hexagonal CaRh3GaGe [No. 187] | rev-vdW-DF2 | density of states N(E) averaged over approximately EF ± 0.4 eV 0.500 states/eV per atom
ZrS2 [P21/m] | DFT (PBEsol) (remark: without LO-TO splitting) | top zone-centre optical mode 346 cm⁻¹; vs measured: ZrS2 (P-3m1): highest zone-centre phonon = 335 cm⁻¹ (Raman at room temperature)
Ga2SeS [R3m], +2% biaxial strain in the (0001) plane | r2SCAN0 | calculated smallest valence-to-conduction band gap at the same k-point 2.617 eV
Sr6Te5Se [C2/m] | hybrid DFT (HSE06) | ΔHf -1.99 eV/atom
tetragonal NbVMo2 [No. 123] | DFT (PBEsol) | elastic Debye temperature θD 403.1 K
HgMg2S2Se [R3m] | DFT (r2SCAN) | highest Gamma-point phonon wavenumber of the calculated cell 340.5 cm⁻¹
SrPb2SnO [P4/mmm] | vdW-DF-cx (remark: doubtful) | density of states N(E) averaged over approximately EF ± 0.2 eV 0.204 states/eV per atom
tetragonal AgIn2 [No. 123] | DFT (PBEsol) | ρλ along the c-axis 12.41 10⁻¹⁶ Ω m²
rhombohedral ThNF [No. 166], (0001)-plane biaxial strain: +1.5% | HSE06+BSE (remark: doubtful) | binding energy of the lowest Q = 0 exciton 0.531 eV | 589 nm refractive index with excitonic contributions included 2.346
rhombohedral MgIn2GeO6 [No. 146] | HSE06+BSE | 589 nm refractive index with excitonic contributions included 2.083
monoclinic HfTiO4 [No. 13] | DFT (PBEsol) | minimum optical phonon frequency ω_min at the Γ point (imaginary modes negative) 105.8 cm⁻¹ | average lattice thermal conductivity at 300 K 6.668 W/(m·K) | mean phonon thermal conductivity κph at 300 K, excluding phonon-isotope scattering 6.682 W/(m·K)
orthorhombic MnFePt [No. 44] | optB88-vdW (remark: not the ground state) | magnetic moment per atom 1.90 μB/atom
orthorhombic BaLaAuS2Se [No. 63] | PET-MAD-S 1.6 (machine-learned potential) | ΔHf -1.88 eV/atom
anatase (TiO2) | AK13 | calculated smallest valence-to-conduction band gap at the same k-point 2.838 eV; vs measured: smallest direct gap = 3.5 eV (anatase)
orthorhombic OsNi5 [No. 65] | MACE-MPA-0 (machine-learned potential) | bulk modulus K 233 GPa
rhombohedral LaCu2Si [No. 166], same cell size and shape as LaNi2Si | hybrid DFT (HSE06) | density of states N(E) averaged over approximately EF ± 0.2 eV 0.482 states/eV per atom | mean magnitude of the group velocity on the Fermi surface 5.595 10⁵ m/s